When rhombohedral Cs₃Au₃P₂ (R-3m) is calculated with HSE06, the calculated Eg^dir is 1.831 eV.
When cubic MgZn₃S₄ (P-43m) (-4.5% biaxial strain in the (001) plane) is calculated with evGW0@PBEsol, the calculated Eg^dir is 3.764 eV. Measurements on Zn0.75Mg0.25S (alloy, P63mc) find a band gap of 3.95 eV (film, 300 K, optical transmission).
We ran r2SCAN on tetragonal MgNa₂SiSe₄ (I-42m) and found that its calculated Eg^dir is 2.299 eV.
When Ga2SiO5 (Cmcm) is calculated with HISS, the calculated Eg^dir is 6.889 eV.
When In4Ga3P3As4 (R3m) (-1.5% uniaxial strain along [0001]) is calculated with HSE06, the calculated Eg^dir is 0.761 eV, the energy relative to the unstrained structure is 2.183 meV per atom and the applied uniaxial stress (σ > 0 for tension) is -1.865 GPa.
We ran HSE06 on monoclinic BaAuSi₂P₃ (P2₁/m) and found that its calculated Eg^dir is 2.010 eV.
When monoclinic Ba₃Sr₂SnS₆ (C2) is calculated with PBEsol, the calculated Eg^dir is 2.005 eV.
We ran r2SCAN on K2H6PbO6 (R-3) and found that its calculated Eg^dir is 2.806 eV.